Simulation summary

| compound | symmetry | case | expt. | theory | volume per atom [A^3/atom] |
|---|---|---|---|---|---|
| PdAu4Ag3 | I4/mmm | +2.4% biaxial strain in the (001) plane | - | GGA-PBEsol | 17 |
| TiCo3Pd5 | Imm2 | - | - | EAM (force field) | 14 |
| NbAu5 | Cmmm | -1% biaxial strain in the (001) plane | - | r2SCAN+SOC | 17 |
| V6MoFe | P4/mmm | - | - | SCAN+rVV10 | 13 |
| ZrTiTe4 | P2/m | +1% uniaxial strain along [001] | - | r2SCAN+D3(BJ) | 29 |
| PdCu4Ag2In2 | C2/m | - | - | SOGGA | 15 |
| Sn3Pb5O8 | Cm | - | - | r²SCAN | 19 |
| MgCu2TiTe4 | I-4 | - | - | LDA | 28 |
| TaMo2Ni | R-3m | - | - | r2SCAN+rVV10 | 15 |
| In2Ga7 | P-31m | - | - | r²SCAN | 20 |
| BaScB2O6 | R-3 | - | - | r²SCAN | 13 |
| bcc Sn | Im-3m | at 3 GPa | Sn (I41/amd) at ambient pressure: volume = 27.06 Å³/atom (298 K, diffraction) | GGA-PBEsol | 25 |
| PuPd2Si2 | I4/mmm | - | - | GGA-PBEsol | 17 |
| TaRhAuZn | I-4m2 | - | - | GGA-PBEsol | 15 |
| Sc2InGa2N5 | C2/m | - | - | GGA-PBEsol | 11 |
| NbRh2 | Fd-3m | - | - | HSE12 | 15 |
| Ru6Al4SiGe | C2/m | +0.5% uniaxial strain along [100] | - | GGA-PBEsol | 13 |
| TaNi3 | Pm-3m | - | TaNi3 (Pmmn): volume = 12.34 Å³/atom (diffraction) | MS2 | 12 |
| MgPtNiIn | F-43m | at 2 GPa | - | GGA-PBEsol | 15 |
| SnSiO3 | Cmcm | - | - | SevenNet-l3i5 (machine-learned potential) | 12 |
| Cu3IrIn8 | Pm-3m | at 4.5 GPa | - | GGA-PBEsol | 20 |
| Ca2Al3Ga5 | Amm2 | +2% biaxial strain in the (010) plane | - | r²SCAN | 21 |
| Pb7Si2C3 | P3m1 | - | - | PET-OMAD-S (machine-learned potential) | 23 |
| Ga2PAs | Cm | +3% biaxial strain in the (010) plane | - | GFN1-xTB (tight binding) | 24 |
| Rb2Sc2Sb2S | I4/mmm | - | - | PET-MAD-S 1.6 (machine-learned potential) | 32 |
| CF5NS2 | P-1 | at 1.5 GPa | CF5NS2 (P-1) at ambient pressure: volume = 15.72 Å³/atom (diffraction) | PBEsol+D3 | 12 |
| L12 AgCu3 | - | - | - | OFR2 | 13 |
| C2Cl4N3P | Cmcm | -1.5% biaxial strain in the (010) plane | - | PET-OMat-S+D3(BJ) (machine-learned potential) | 19 |
| Y2ZnAl | P4/mmm | - | - | PET-OMat-S (machine-learned potential) | 23 |
| NaCl-type ZnS | - | - | ZnS (8-layer polytype, P63mc): volume = 19.71 Å³/atom (diffraction) | AM05 | 16 |
| Ba2HfSTe2Se | Immm | -0.8% biaxial strain in the (010) plane | - | GGA-PBEsol | 31 |
| Bi4Se3 | C2/m | - | Bi4Se3 (R-3m): volume = 30.08 Å³/atom (diffraction) | PET-OMat-S (machine-learned potential) | 33 |